Simulation summary

Formula  Space group  Case  Theory  Remark  Result  observed
Ti<sub>3</sub>S<sub>4</sub>F  P1  -  r2SCAN+rVV10  -  E<sub>form</sub> -1.95 eV per atom  -
MoSi<sub>3</sub>  Pmma  -  DFT (r2SCAN)  -  E<sub>form</sub> -0.23 eV per atom  -
TaNbSi<sub>2</sub>N<sub>6</sub>  C2/c  -  DFT (r2SCAN)  -  calculated E<sub>g</sub>^dir 2.02 eV  -
CoMnTe  F-43m  -  DFT (r2SCAN)  -  maximum local moment m<sub>max</sub> 3.75 μ_B; magnetization 0.93 T; magnitude of the spin polarisation P at the Fermi energy 100 %; energy of the lowest non-ferromagnetic order relative to the ferromagnetic state 34 meV per magnetic atom  -
Cu<sub>4</sub>AuPO<sub>4</sub>  P1  -  r2SCAN+rVV10  the magnetic order is undecided  maximum local moment m<sub>max</sub> 0.70 μ_B; magnetization 0.02 T; magnitude of the spin polarisation P at the Fermi energy 15 %; energy of the lowest non-ferromagnetic order relative to the ferromagnetic state -10 meV per magnetic atom  -
Ti6Cr6SnGe5  P-6  -  DFT (r2SCAN)  -  E<sub>form</sub> -0.37 eV per atom  -
BaIn<sub>2</sub>BiSb (210) surface  P2/m  -  r2SCAN+rVV10  -  surface energy γ 0.44 J m⁻²  -
W<sub>3</sub>Ge<sub>2</sub>  P4/mmm  -  DFT (r2SCAN)  -  ρ 15.12 g cm⁻³; E<sub>hull</sub> (compound itself excluded from the hull) 102 meV atom⁻¹; cohesive energy 6.23 eV per atom; density of states at the Fermi level 0.32 per eV per atom  -
ThVN<sub>3</sub>  R3m  -  DFT (r2SCAN)  -  ρ 9.10 g cm⁻³; cohesive energy 6.44 eV per atom  -
Pd2Te  Pnma  (010) surface  DFT (r2SCAN)  -  electron work function 4.67 eV  -
VZn<sub>3</sub>  Pm-3m  spin polarization neglected  DFT (r2SCAN)  -  volume 13.5 Å3/atom  VZn3 (Pm-3m): volume = 14.24 Å³/atom (diffraction)
B<sub>5</sub>C<sub>2</sub>N<sub>5</sub>  P3m1  -  DFT (r2SCAN)  -  E<sub>form</sub> -1.01 eV per atom  -
Rh(NO<sub>2</sub>)<sub>3</sub>  P6<sub>3</sub>  -  derived from VASP (r2SCAN) and from the RPA on formation and cohesion (on r2SCAN's orbitals)  -  RPA–DFT formation energy discrepancy 0.17 eV per atom  -
Ni<sub>12</sub>Ga<sub>7</sub>GeAs<sub>4</sub>  Pm  -  DFT (r2SCAN)  -  E<sub>form</sub> -0.32 eV per atom  -
Cs<sub>10</sub>CrAs<sub>14</sub>O<sub>4</sub>I<sub>2</sub>  P1  start: HSE06  G₀W₀@HSE06  -  min. E<sub>g</sub>^dir (G0W0, HSE06 start) 2.54 eV; minimum direct gap minus fundamental gap (G0W0 on HSE06) 0.03 eV  -
Cr<sub>2</sub>AsP  Pmmn  -  DFT (r2SCAN)  -  E<sub>form</sub> -0.50 eV per atom  -
CoPd<sub>5</sub>Si<sub>2</sub>  P2<sub>1</sub>/m  -  DFT (r2SCAN)  the magnetic order is undecided  maximum local moment m<sub>max</sub> 1.75 μ_B; magnetization 0.18 T; magnitude of the spin polarisation P at the Fermi energy 2 %  -
FeRu<sub>4</sub>Al<sub>3</sub>  P4/mmm  double counting: fixed, kelvin: 600  r2SCAN+DMFT at 600 K with a fixed double counting, paramagnetic  -  DMFT spectral gap in the paramagnetic state 0.0 eV; largest long-lived local moment of the paramagnet along a single axis from dynamical mean-field theory 2.28 μ_B; maximum instantaneous local moment along a single axis (DMFT) 2.63 μ_B  -
BiRh<sub>2</sub>IrO<sub>6</sub>  Cmmm  -  DFT (r2SCAN)  -  G-modulus 87.9 GPa; Young's modulus (Y) 232 GPa  -
CoSbO<sub>2</sub>(PO<sub>4</sub>)  I4<sub>1</sub>/amd  -  r2SCAN+U+rVV10  -  total magnetic moment per atom 0.00 μB/atom  -
NiIr<sub>7</sub> (111) surface  Fm-3m  -  DFT (r2SCAN)  -  surface energy γ 2.45 J m⁻²  -
Mo<sub>4</sub>Tc<sub>6</sub>O<sub>27</sub>  P-3m1  -  r2SCAN+U  -  volume 18.9 Å3/atom  -
HgCdS<sub>2</sub>  P-4m2  -  r2SCAN+rVV10  -  bulk modulus B<sub>0</sub> 62 GPa  -
Th<sub>3</sub>OsH<sub>4</sub>O<sub>4</sub>  P4/mmm  -  r2SCAN+rVV10  -  volume 11.9 Å3/atom  -